Computed values

NbRuFeIn (F-43m) (+3% biaxial strain in the (001) plane) was studied in r²SCAN, where its atomic volume equals 15.7 Å³ per atom.

Within GFN1-xTB (tight binding), alpha-Ga2O3 (R-3c) (+1.2% biaxial strain in the (10-10) plane) is found to have an atomic volume of 10.6 Å³ per atom. In the lab, unstrained Ga2O3 (C2/m) shows a volume of 10.44 Å³/atom (273 K, diffraction).

Within r²SCAN, Li2HfF6 (P-31m) (at 6 GPa) is found to have an atomic volume of 10.1 Å³ per atom. In the lab, Li2HfF6 (P-31m) at ambient pressure shows a volume of 11.06 Å³/atom (293 K, diffraction).

Within PBEsol, Zr2CrMnCo2 (Cmcm) (-3% biaxial strain in the (100) plane) is found to have an atomic volume of 13.3 Å³ per atom.

In<sub>7</sub>As<sub>4</sub>Sb<sub>3</sub> (R3, No. 146) was studied in SevenNet-l3i5 (machine-learned potential), where its atomic volume equals 32.5 Å³ per atom.

Within r²SCAN, dizirconium silicide (I4/mcm, No. 140) (+0.75% axial strain in the [001] direction) is found to have an atomic volume of 19.5 Å³ per atom. Experiment gives unstrained Zr2Si (I4/mcm) a volume of 19.29 Å³/atom (diffraction).

La₂YMn₄Sn₄ (Immm) was studied in PBEsol (remark: not the ground state), where its atomic volume equals 22.1 Å³ per atom.

BeSiSb<sub>2</sub> (Fdd2, No. 43) was studied in PBEsol, where its atomic volume equals 24.3 Å³ per atom.